Calculations on GeSi9 (Imm2, No. 44) with PET-OMAD-S (machine-learned potential) yield a softest optical mode frequency at q = 0 (negative if unstable) of 92.49 cm^-1.
Calculations on SiGeN2O (P21, No. 4) with DFT (PBEsol) yield a softest optical mode frequency at q = 0 (negative if unstable) of 156.7 cm^-1, a mean high-frequency relative permittivity of 3.709 and a long-wavelength refractive index n∞ averaged over polarisation directions of 1.926.
Calculations on ScPb2NbO6 (Pmm2, No. 25) (shear strain of +1.5% between the [010] and [001] directions) with DFT (PBE) (remark: doubtful: the cells may differ in a second way, such as a distortion that only some of them made, so their differences needn't come from the stated change) yield an elastic strain energy of -0.039 meV atom⁻¹ and a τ_shear of 0.407 GPa.
Calculations on Hf3Ni2Si3 (Cmcm, No. 63) (+1.5% biaxial strain parallel to (001), zero out-of-plane strain) with r2SCAN meta-GGA yield a DOS near EF (about ±0.4 eV) of 0.446 states/eV per atom.
With PBE0@PBE, we obtain for PbGa2ZrO6 (R32, No. 155) a theoretical electronic band gap of 4.00 eV.
With DFT (PBE), we obtain for Ba2TiRuO6 (P4/mmm) a crystal density of 6.640 g/cm^3, a ⟨dNN⟩ of 2.166 angstrom, a cell length a of 4.007 angstrom, a lattice parameter c of 8.092 angstrom and an average Ru-site bond length (6 nearest neighbors) of 2.021 angstrom.
With Tersoff (force field), we obtain for SiC (Imm2) (-1.5% biaxial strain in the (001) plane) (remark: doubtful: it relaxed to a cell whose proportions differ from the given one's by over 8%) an elastic strain energy of 10.01 meV atom⁻¹ and an avg. in-plane stress (+ = tension) of -10.38 GPa.
Calculations on Fe4STe3 (I4mm, No. 107) (P = 3 GPa) with PBE+D3(BJ) yield a relative volume change of -4.935 %.
With PET-OMat-S (machine-learned potential), we obtain for Ga2PSb (P4/mmm, No. 123) a V/N of 21.0 Å³/atom.
Calculations on diarsenic pentoxide (Fdd2, No. 43) with DFT (PBEsol) yield a ΔEf of -1.00 eV/atom. As measured, As2O5 (P212121) has a formation enthalpy of -217.9 kcal/mol, or -1.35 eV/atom (291 K).
Calculations on ZrTiO4 (C2/m) (+1.5% biaxial strain in the (010) plane) with PET-OMat-S (machine-learned potential) (remark: without LO-TO splitting) yield a highest-frequency Γ mode without LO–TO splitting of 807 cm^-1. As measured, unstrained ZrTiO4 (alloy, Pbcn) has a highest zone-centre phonon of 799 cm⁻¹ (Raman spectroscopy).
Calculations on Pb2SSe (P-1, No. 2) (chemically ordered, P-1) with PET-OMat-S (machine-learned potential) yield a ΔEf of -0.55 eV/atom.
Calculations on CoCuGe2 (Pmn21, No. 31) (+1% isotropic strain within the (100) plane) with r2SCAN meta-GGA yield a DOS near EF (about ±0.2 eV) of 0.373 states/eV per atom.
With PET-MAD-S 1.6 (machine-learned potential), we obtain for AgCu3Ni2Sn2 (Amm2, No. 38) (+1.5% isotropic strain within the (010) plane) an elastic strain energy of 2.892 meV atom⁻¹ and an avg. in-plane stress (+ = tension) of 2.185 GPa.
With r2SCAN+rVV10, we obtain for MoAg (P4/mmm) (remark: doubtful: it includes the strain energy of another functional's geometry) a ΔEf of 0.54 eV/atom.
Calculations on Nb2TiVO8 (Cmm2, No. 35) with PET-OMat-S (machine-learned potential) (remark: without LO-TO splitting) yield a highest-frequency Γ mode without LO–TO splitting of 752 cm^-1.
With DFT-LDA, we obtain for ruthenium metal (Fm-3m, No. 225) a cell length a of 3.745 angstrom, a crystal density of 12.78 g/cm^3 and a ⟨dNN⟩ of 2.648 angstrom. Measurements on Ru (phase not stated) find a density of 12.45 g/cm³ (one of several solid forms).
Calculations on CsRbMnHgF6 (P4/nmm, No. 129) with r2SCAN meta-GGA yield a magnetic moment of 0.30 μB/atom.
Calculations on GeSiO4 (I-4, No. 82) (+0.75% isotropic strain within the (001) plane) with DFT (PBE) yield an out-of-plane strain ε⊥ for the (001) orientation of -0.523 %.
With rev-vdW-DF2, we obtain for TiReTe4 (P-6m2, No. 187) (P = 2 GPa) (remark: doubtful) a highest spin moment of any atom of 0.144 μ_B.
With DFT-LDA, we obtain for SnPb2S3 (I4/mmm, No. 139) (uniaxial strain ∥ [001]: +1.5%) a V/N of 24.3 Å³/atom.
With MACE-MPA-0+D3(BJ) (machine-learned potential), we obtain for LaYAl2O6 (P4/mmm) (remark: without LO-TO splitting) a highest-frequency Γ mode without LO–TO splitting of 765 cm^-1.
With r2SCAN meta-GGA, we obtain for La2TaNbO8 (C2, No. 5) (-2.25% isotropic strain within the (100) plane) a theoretical minimum direct band gap of 4.376 eV.
With DFT-LDA, we obtain for antimony tritelluride (Pnma, No. 62) (+3% biaxial strain parallel to (100), zero out-of-plane strain) an elastic strain energy of 14.38 meV atom⁻¹ and an avg. in-plane stress (+ = tension) of 2.181 GPa.